Simulation summary

monoclinic AlGaO₃, (010) biaxial strain, ε = +2.4%; HSE06@PBE; theoretical energy band gap: 4.53 eV; vs experiment: AlGaO3 (alloy, R-3c): band gap 6.45 eV (film, XPS energy-loss onset)
F₆K₂MgSn (space group No. 12); PBEsol; theoretical energy band gap: 3.00 eV
CrN₃NbZr (space group No. 107), (001) biaxial strain, ε = -1%; PBE; theoretical energy band gap: 0.00 eV
ClPbSb (space group No. 156); HSE06; theoretical energy band gap: 0.00 eV
Al3NO3 (space group R-3m), -1% uniaxial strain along [0001]; HSE06@PBE; theoretical energy band gap: 5.80 eV
Eu2CrMnSb4 (space group Imm2); PBEsol; theoretical energy band gap: 0.00 eV
trigonal GeSb₄Te₇; LDA (remark: doubtful: the gap is so narrow that the bands may be crossed or inverted); theoretical energy band gap: 0.08 eV; vs experiment: GeSb4Te7 (amorphous): optical gap 0.5 eV (film, optical transmission)
CsFeS₂ (space group No. 71), (001) biaxial strain, ε = -1.5%; PBEsol; theoretical energy band gap: 0.66 eV
ordered CdSe₀.₂₅Te₀.₇₅ (space group No. 25); PBEsol; theoretical energy band gap: 0.44 eV
Cs₂I₆Pt (space group No. 225), (111) biaxial strain, ε = +1.6%; HSE06@PBE; theoretical energy band gap: 1.32 eV; vs experiment: unstrained Cs2I6Pt (Fm-3m): optical gap 1.3 eV (powder, UV-vis-NIR with integrating sphere)
Pb₃S₂Se (space group No. 164), -0.75% [0001] uniaxial strain; PBEsol0; theoretical energy band gap: 1.19 eV
Mg2AsI (space group R3m), +1.5% uniaxial strain along [11-20]; GW (G0W0@PBEsol); theoretical energy band gap: 1.53 eV
Hf2ZrTiN4 (space group Cm); PBEsol; theoretical energy band gap: 0.00 eV
AgAlPtRu₂ (space group No. 107); r²SCAN; theoretical energy band gap: 0.00 eV
BrCu₂N₂Nb (space group No. 187); r²SCAN; theoretical energy band gap: 0.00 eV
ordered In₀.₅Ga₀.₅N (space group No. 156); HSE06; theoretical energy band gap: 1.26 eV; vs experiment: In0.5Ga0.5N (alloy, wurtzite, P63mc): band gap 1.75 eV (film, 295 K, optical absorption)
B1 InSb, -1% [111] uniaxial strain; PBEsol; theoretical energy band gap: 0.00 eV; vs experiment: unstrained InSb (cubic, F-43m): band gap 0.18 eV (300 K)
cuprite (Cu₂O), +3% [111] uniaxial strain; LDA (VWN); theoretical energy band gap: 0.55 eV; vs experiment: unstrained Cu2O (cuprite, Pn-3m): band gap 2.17 eV
ordered Ba₀.₅Sr₀.₅F₂ (space group No. 166); HSE06@PBE; theoretical energy band gap: 8.86 eV
ordered Cd₀.₅Zn₀.₅S (space group No. 156), -0.75% [11̄00] uniaxial strain; HSE06@PBE; theoretical energy band gap: 2.25 eV
MgLaLuO4 (space group I4mm), at 1.5 GPa; PBEsol; theoretical energy band gap: 2.82 eV
O₆Si₂Ti (space group No. 5); HSE06; theoretical energy band gap: 5.96 eV
LaO₂STi (space group No. 123); PW91; theoretical energy band gap: 0.00 eV
wurtzite BrCu; GW (G0W0@PBEsol); theoretical energy band gap: 1.28 eV; vs experiment: BrCu (F-43m): band gap 3.08 eV
RbBi2 (space group Fd-3m), on the lattice of CsBi2; PBEsol+D3(BJ); theoretical energy band gap: 0.00 eV; vs experiment: unstrained RbBi2 (Fd-3m): band gap 0 eV (a metal, no gap)
ordered K₀.₅Li₀.₅AuS (space group No. 38), (001) biaxial strain, ε = +1.6%; WC; theoretical energy band gap: 1.80 eV
Co₃PtSi₄ (space group No. 146), +2% uniaxial deformation along [0001], cell otherwise fixed; PBE; theoretical energy band gap: 0.00 eV
ordered ZnS₀.₈₇₅Se₀.₁₂₅ (space group No. 6), +3% [010] uniaxial strain; GLLB-SC; theoretical energy band gap: 3.08 eV
ordered Y₃Sc₀.₅In₀.₅N₄ (space group No. 12), (001) biaxial strain, ε = +1%; PBEsol; theoretical energy band gap: 0.47 eV
GeSn3O4 (space group P4mm), at 3 GPa; HSE06@PBE; theoretical energy band gap: 0.64 eV
FeMnNi₃Pd₃ (space group No. 10); LDA; theoretical energy band gap: 0.00 eV
ordered Hf₀.₅Zr₀.₅O₂ (space group No. 4), (010)-plane biaxial strain: +3.6%, cell clamped out of plane; optB88-vdW; theoretical energy band gap: 3.74 eV